Calculated properties

Fe-Co-Ni compound FeCo2Ni [C2/m], +3% [010] uniaxial strain by LDA => magnetic moment 1.61 μB per atom
magnesium zinc cadmium oxide Mg2ZnCdO4 [P-4m2] by RPBE => cell volume per atom 13.7 Å3/atom
bismuth orthoniobate (BiNbO4) [Cmmm] by PBE => calculated bandgap energy 1.34 eV; vs measured: BiNbO4 (phase not stated): band gap 2.6 eV
rubidium copper aluminum nitride RbCuAlN2 [P-4m2], biaxially strained by +1% in the (001) plane, cell otherwise fixed by LDA => magnetic moment 0.15 μB per atom
magnesium manganese iron oxide Mg2MnFeO6 [P4/mmm] by PBEsol => D_calc 4.304 g/cm3, average distance from each atom to its closest neighbor 1.981 Å, lattice constant a 5.184 Å, lattice constant c 3.666 Å, average distance from the Mg site to its 12 nearest neighbors 2.592 Å
BaCd2PAs [P4mm] by BLYP => hole effective mass m_h* harmonically averaged over directions 0.376 m_e
TiCoP [Pnma] by PBE => lattice constant a 6.027 Å, lattice parameter b 3.551 Å, lattice constant c 6.844 Å
ZrSi3O8 [Fmm2] by rigid-ion Morse (force field) => cell volume per atom 21.2 Å3/atom
wurtzite aluminium nitride [P63mc], +2.4% shear deformation between [0001] and [11-20] by PW91 => electron effective mass 0.30 m_e
BaAlSiH [P3m1], +1% (0001) biaxial strain by PBE => calculated bandgap energy 0.68 eV
trigonal elemental selenium [P3221] by r2SCAN+D3(BJ) => lattice constant a 4.316 Å, lattice constant c 5.022 Å, D_calc 4.856 g/cm3, average distance from each atom to its closest neighbor 2.384 Å; vs measured: a = 4.366, c = 4.954 Å (powder, X-ray diffraction reference card), density 4.79 g/cm³ (α, blue, hexagonal, 293 K)
Ru-Ni compound RuNi [R-3m], +1.5% (0001) biaxial strain by PBE => lattice constant a 2.659 Å, lattice constant c 12.51 Å, D_calc 10.39 g/cm3, average distance from each atom to its closest neighbor 2.589 Å, minimum first-shell distance around Ru 2.589 Å, maximum distance from Ru to its first-shell neighbors 2.659 Å
cesium monoxide (Cs2O) [R-3m], -2% (0001) biaxial strain by PBE (remark: doubtful) => static dielectric constant 11.9
indium gallium arsenide InGaAs2 [Cm], +1.6% [010] uniaxial strain by PBEsol => maximum distance from As to its first-shell neighbors 2.650 Å, average transverse strain -0.462 %
zirconium titanium oxide ZrTi2O6 [C2] by PBEsol => average distance from the Zr site to its 4 nearest neighbors 1.955 Å
Ru4CSi3 [R3] by MACE-MPA-0 (machine-learned potential) => wavenumber of the lowest-lying optical phonon at the Brillouin zone centre (negative if imaginary) 124.0 cm^-1